DFT results

When GeRhF6 (R-3) is calculated with mTASK, the calculated energy gap is 0.0 eV. When Cu11Co (C2/m) (biaxially strained by +4.5% in the (010) plane) is calculated with MEAM (force field), the average volume per atom is 13 A^3/atom. When AlYCO (P63mc) is calculated with AM05, the average volume per atom is 13 A^3/atom. When ZrMoSi (Pnma) (+0.75% biaxial strain in the (001) plane) is calculated with PET-OMat-S (machine-learned potential), the elastic strain energy is 2.015 meV per atom and the average of the two in-plane principal stresses (tension taken as positive) is 2.533 GPa. When CSe2 (carbon diselenide) (P42/mnm) (under 2 GPa) is calculated with PET-MAD-S 1.6+D3(BJ) (machine-learned potential), the minimum optical phonon frequency ω_min at the Γ point (imaginary modes negative) is 52.74 cm⁻¹. When ordered Hf1.5Zr0.5BiAs (P3m1) is calculated with DFT-HSE06, the calculated energy gap is 0.0 eV. When Tl2TeCl4I2 (I4/m) is calculated with DFT-PBEsol, the bulk modulus B0 is 14 GPa. When PdMnSb4 (P2/m) (↑↑↓↓ spin order) is calculated with DFT-PBEsol, the cell length a is 5.807 Å, the cell length b is 3.347 Å, the unit-cell parameter c is 6.622 Å, the ρ is 8.366 g/cc and the mean nearest-neighbour distance is 2.580 Å. When MgIn (C2/m) is calculated with DFT-r2SCAN, the formation enthalpy is -0.1 eV atom⁻¹. When A-type yttrium oxide (P-3m1) (uniaxial [1-100] strain of -3.6%) is calculated with DFT (LDA), the calculated energy gap is 4.1 eV. In experiments on unstrained Y2O3 (cubic, Ia-3), the band gap is 5.6 eV. When InSbO4 (indium antimonate) (Cmmm) (lattice parameters set to BiSbO4 values) is calculated with DFT-r2SCAN, the bulk modulus B0 is 73 GPa. When ordered Ba0.5Sr0.5In2O4 (Pm) (under 8 GPa) is calculated with DFT-r2SCAN, the cell length a is 6.235 Å, the cell length b is 4.234 Å, the unit-cell parameter c is 7.795 Å, the ρ is 6.684 g/cc, the mean nearest-neighbour distance is 2.192 Å and the smallest first-neighbour distance of oxygen is 2.126 Å. We ran DFT-PBEsol on alpha-tungsten trioxide (P4/ncc) (uniaxial [001] strain of -0.75%) and found that its cell length a is 5.283 Å, its unit-cell parameter c is 7.774 Å, its ρ is 7.098 g/cc, its mean nearest-neighbour distance is 1.839 Å, its smallest first-neighbour distance of oxygen is 1.776 Å and its distance from oxygen to the furthest atom in its first coordination sphere is 1.903 Å. Measurements on unstrained WO3 (P21/c) find a density of 7.16 g/cm³ (crystalline, approximate). Measurements on unstrained WO3 (P4/ncc) find a = 5.288, c = 7.863 Å (diffraction). We ran MVS on Ag2HgSiSeTe3 (Cm) and found that its calculated energy gap is 1.2 eV. When NbTaPbO6 (P-1) (ordering with P-1 symmetry, 67% of pairs unlike) is calculated with DFT-HSE06, the energy relative to the Cm ordering is 1.525 meV per atom. When ordered Mg0.5Hg0.5S0.25Se0.75 (P3m1) is calculated with DFT-PBEsol, the stiffness matrix element C33 is 78.24 GPa, the stiffness matrix element C44 is 11.87 GPa, the Poisson's ratio (Hill) is 0.373, the longitudinal sound velocity vl (polycrystalline) is 3.539 km/s, the polycrystalline transverse sound velocity is 1.591 km/s and the θD^el is 178.9 K. When TaAlMg2O6 (R3) is calculated with DFT-HSE06, the average volume per atom is 10 A^3/atom. When Cs4Na2SbP (P-6m2) is calculated with DFT-PBEsol, the formation enthalpy is -0.3 eV atom⁻¹. We ran PBEsol+DMFT on VBa2O3H (Immm) (under 12 GPa) and found that its maximum long-time d-shell magnetic moment in the paramagnetic phase is 1.951 Bohr magnetons and its largest equal-time local magnetic moment of any d shell is 2.212 Bohr magnetons. We ran r2SCAN+rVV10 on ordered SnZrS3.5Se0.5 (P3m1) and found that its hole effective mass (harmonic mean over directions) is 0.337 m_0 and its median optical transition energy is 5.007 eV. We ran DFT-PBEsol on V2TaHfC4 (C2/m) (remark: doubtful: the average over energy may be far from the value at the Fermi level itself, and can even change the other way) and found that its density of states N(E) averaged over approximately EF ± 0.2 eV is 0.430 states/eV per atom. We ran MACE-MPA-0 (machine-learned potential) on Cu2Sc2Ba3O5S2 (I4/mmm) (remark: without LO-TO splitting) and found that its top zone-centre optical mode is 695 cm⁻¹. When SrTe3 (P-421m) (at 1 GPa) is calculated with DFT-HSE06, the calculated Eg^dir is 1.542 eV. When YZr2Rh4Zn (R-3m) (on the lattice of ScZr2Rh4Zn) is calculated with DFT (LDA), the density of states N(E) averaged over approximately EF ± 0.2 eV is 0.701 states/eV per atom. We ran PBEsol+SOC on CuNiRh4 (P3m1) (uniaxial [0001] strain of -2.4%) and found that its calculated energy gap is 0.0 eV. When Ga4Al3InAs6Sb2 (Cm) is calculated with DFT-r2SCAN, the formation enthalpy is -0.4 eV atom⁻¹. We ran PBEsol+SOC on Fe2CrMn (Fm-3m) (remark: doubtful) and found that its magnetization M is 1.3 μB per atom. We ran DFT-PBEsol on NdLa3Te4Cl4 (P-1) and found that its ρ is 6.199 g/cc, its mean nearest-neighbour distance is 3.057 Å, its cell length a is 8.917 Å, its cell length b is 8.929 Å and its unit-cell parameter c is 9.300 Å. When CIAs (Pmmn) is calculated with r2SCAN+D3(BJ), the hole effective mass (harmonic mean over directions) is 1.397 m_0. When Al2PtTi (P4/mmm) is calculated with PBEsol+DMFT, the maximum long-time d-shell magnetic moment in the paramagnetic phase is 0.181 Bohr magnetons, the largest equal-time local magnetic moment of any d shell is 1.629 Bohr magnetons and the quasiparticle mass renormalisation is 1.137. When BiAg2SbO4 (C2) is calculated with DFT-r2SCAN, the minimum optical phonon frequency ω_min at the Γ point (imaginary modes negative) is 21.66 cm⁻¹, the one-third of the trace of the high-frequency dielectric tensor is 5.598 and the isotropically averaged refractive index n(λ → ∞) is 2.366. We ran rVV10 on PdMoNb6 (Cmmm) and found that its density of states N(E) averaged over approximately EF ± 0.2 eV is 0.807 states/eV per atom.